Computed values

Within DFT (PBEsol), AlIn3 (P6_3/mmc, no. 194) is found to have a volume of 23.6 Å3/atom. Within MS0, MgZnSSe (Pmm2, no. 25) (+1% (001) biaxial strain) is found to have a volume of 23.0 Å3/atom. Within SevenNet-l3i5 (machine-learned potential), HfZrAu4Cu2Zn4 (C2/m) (remark: doubtful: it relaxed to a cell whose proportions differ from the given one's by over 8%) is found to have a volume of 16.8 Å3/atom. Within optB88-vdW, Rb6H4IBr (C2/m, no. 12) is found to have a volume of 32.7 Å3/atom. Zn4AsPN6 (Cm) (-1% biaxial strain in the (010) plane) was studied in PET-OMAD-S (machine-learned potential), where its volume equals 10.9 Å3/atom. SnHg2Cd2S5 (Imm2, no. 44) was studied in DFT (r2SCAN), where its volume equals 27.2 Å3/atom. Within HISS, SnFe3Ge2 (P6/mmm, no. 191) (-1.5% strain applied along the [11-20] axis) is found to have a volume of 16.6 Å3/atom. TiNbGaAl (Pmmm) (-2% biaxial strain in the (100) plane) was studied in DFT (r2SCAN), where its volume equals 15.8 Å3/atom. Within DFT (PBEsol), ZrMoC (P31m, no. 157) is found to have a volume of 14.0 Å3/atom. TeO3 (tellurium trioxide) (R-3c, no. 167) was studied in DFT (PBEsol), where its volume equals 11.7 Å3/atom. When it is measured, the volume is 11.27 Å³/atom (diffraction). Within r2SCAN+rVV10, W4SeTe7 (Cm, no. 8) is found to have a volume of 25.1 Å3/atom. Within DFT (r2SCAN), CaCdRuZn3 (R3m, no. 160) is found to have a volume of 17.2 Å3/atom. CsCu2BiCl6 (R-3) (at 0.5 GPa) was studied in DFT (r2SCAN), where its volume equals 32.3 Å3/atom. Within r2SCAN+SOC, InAlGaAs2Sb (Cm, no. 8) is found to have a volume of 26.8 Å3/atom. ScSbNi2O6 (R3, no. 146) was studied in DFT (PBEsol) (remark: not the ground state), where its volume equals 10.7 Å3/atom. Within HSE06+D3, COS (carbonyl sulfide) (R3m, no. 160) (at p = 3 GPa) is found to have a volume of 17.4 Å3/atom.